Compound  Space group  Case  Method  Remark  Result  experimental value
YScGaN3  I4mm  -  PET-OMAD-S (machine-learned potential)  -  volume 12.0 Å³/atom  -
HfZrP2I2  -  2D form  HSE06@PBE  -  calculated band gap 2.55 eV  -
NaCrSe2  R-3m  -  PET-OMat-S (machine-learned potential)  -  lowest optical phonon at the zone centre (negative if imaginary) 117.2 cm⁻¹  -
Ga2AlN3  Cm  -0.75% biaxial strain in the (001) plane  DFT (PBE)  -  calculated band gap 2.46 eV  Ga2AlN3 (alloy, P63mc): band gap = 4.09 eV (film, photoluminescence peak)
NbAs (niobium arsenide)  I41md  +2.4% uniaxial strain along [001]  DFT (PBEsol)  -  calculated band gap 0.00 eV  unstrained NbAs (I41md): band gap = 0 eV (a metal, no gap)
Ga2Te5 (digallium pentatelluride)  I4/m  -  DFT (PBE)  -  volume 33.3 Å³/atom  -
NbNBr  -  2D form  r2SCAN meta-GGA  -  calculated band gap 0.00 eV  -
Cd2AsCl  P3m1  -1% biaxial strain in the (0001) plane  DFT (PBE)  -  volume 30.7 Å³/atom  -
Co2PtSi6  Immm  -  MACE-MPA-0 (machine-learned potential)  without LO-TO splitting  highest zone-center phonon 371 cm-1  -
LaYGa2O6  P4/mmm  -  DFT (PBEsol)  doubtful: it includes the strain energy of another functional's geometry  formation energy -2.78 eV/atom  -
ordered Sc0.5In0.5N  P4/mmm  -  r2SCAN meta-GGA  -  bulk modulus 198 GPa  -
TiSi3O8  R3m  -  DFT-LDA  -  calculated smallest direct gap 4.427 eV  -
Y2PbZrO6  R32  -  MACE-MPA-0+D3(BJ) (machine-learned potential)  -  formation energy -2.95 eV/atom  -
In2GaAlP4  P-4m2  -1% biaxial strain in the (001) plane  HSE06@PBE  -  calculated band gap 2.10 eV  unstrained Al0.25Ga0.25In0.5P (alloy, F-43m): band gap = 2.25 eV (disordered alloy, at direct-indirect crossover composition)
NiCu3  Cmmm  at 4.5 GPa  DFT (PBEsol)  -  density of states within about 0.2 eV of the Fermi level 0.497 states/eV per atom; mean Fermi velocity 5.566 10⁵ m/s  -
ordered Hf0.5Zr0.5N  C2/m  +3% uniaxial strain along [100]  PET-OMAD-S (machine-learned potential)  -  energy relative to the unstrained cell 8.419 meV/atom; uniaxial stress, positive in tension 7.534 GPa  -
SiCO4  Cmmm  at 3 GPa  PBE+D3(BJ)  -  volume 7.4 Å³/atom  -
Ba3HfTi2O9  P4mm  -  r²SCAN+rVV10  doubtful  hole mass (harmonic mean over directions) 1.275 m_e  -
PdNi9Al2  P4/mmm  -3% biaxial strain in the (001) plane, other dimensions held  DFT (PBE)  -  density of states within about 0.4 eV of the Fermi level 1.080 states/eV per atom; spin polarisation near the Fermi level -27.71 %; largest spin moment on one atom 0.389 μB; energy relative to the unstrained cell 28.64 meV/atom; mean in-plane stress, positive in tension -14.00 GPa  -
ordered W0.5Mo0.5Se2  P-6m2  -  PBE+D3(BJ)  -  lowest optical phonon at the zone centre (negative if imaginary) 28.48 cm⁻¹  -
hexagonal HfRuP  -  -3% biaxial strain in the (11-20) plane  PET-MAD-S 1.6 (machine-learned potential)  -  energy relative to the unstrained cell 29.82 meV/atom; mean in-plane stress, positive in tension -11.12 GPa  -
KNbO3 (potassium niobate)  Pm-3m  -1.6% uniaxial strain along [111]  rev-vdW-DF2  -  energy relative to the unstrained cell 2.529 meV/atom; uniaxial stress, positive in tension -3.886 GPa  -
Li2VSe2  Fmm2  +1% biaxial strain in the (001) plane  DFT (PBEsol)  -  density of states within about 0.2 eV of the Fermi level 0.533 states/eV per atom; spin polarisation near the Fermi level 91.62 %; largest spin moment on one atom 2.410 μB; energy relative to the unstrained cell 0.742 meV/atom; mean in-plane stress, positive in tension 0.673 GPa  -
Ca2Hg3Ge  R-3m  -  SCAN  -  density of states within about 0.2 eV of the Fermi level 0.413 states/eV per atom  -